Calculated properties

GaAlNAs (P3m1) by GGA-PBE => a 3.621 Å, unit-cell edge length c 6.030 Å
Ta2AsP(010) slab (Imm2), slab thickness = 10.2 Å by GGA-PBEsol => mean nearest-neighbour distance 2.515 Å, vertical distance between the film's topmost and bottommost nuclei 8.840 Å, smallest interatomic separation 2.460 Å
Ge5Si7 (Cm), v_Si[0] center (site 6 of 7), 36-atom simulation cell, Si-rich chemical potentials by GGA-PBE (remark: doubtful: it includes the strain energy of another functional's geometry) => E_form 2.5 eV
ottemannite Sn2S3 (Pnma) by GGA-PBEsol => ΔEf -0.5 eV per atom; vs experimental value: formation enthalpy -263.59 kJ/mol (298 K)
WSSe (P-3m1), two-dimensional (2D) nanosheet, 2 monolayers by HSE => CBM depth below vacuum 3.2 eV
δ-hafnium mononitride by DFT-LDA => cell volume per atom 11 Å^3/atom; vs experimental value: volume 11.53 Å³/atom (diffraction)
Al3InGa2N6 (P1) by r²SCAN => mean electronic dielectric constant ε∞ 5.093, directionally averaged long-wavelength refractive index 2.257
cadmium telluride (CdTe), film, in (10-10) orientation,, with a thickness of about 12 Å by GGA-PBEsol => CBM depth below vacuum 4.0 eV
Ca3Sr (Pm-3m), (111) surface, 12.9 Å film by r²SCAN+D4 (remark: doubtful) => N(E) within ~0.2 eV of EF 1.343 states/eV per atom
SnS2 (Fd-3m), (001) surface, 10.5 Å film by DFT-LDA => CBM depth below vacuum 5.4 eV; vs experimental value: SnS2 (2H polytype, hexagonal layered, P-3m1): electron affinity 4.16 eV (single crystal, (001) face, 300 K, IPES and XPS secondary electron cut-off)
YNi2Rh3 (Cmmm) by GGA-PBEsol => mean Rh–neighbor distance (6 nearest neighbors) 2.543 Å
TiCu2Al (P4mm) by GGA-PBE => elastic constant C13 120.7 GPa, elastic constant C33 128.9 GPa, elastic constant C44 95.09 GPa, Poisson's ratio νH in the Hill approximation 0.352, longitudinal sound speed in the polycrystalline material 5.482 km s⁻¹, S-wave velocity of the polycrystalline material 2.620 km s⁻¹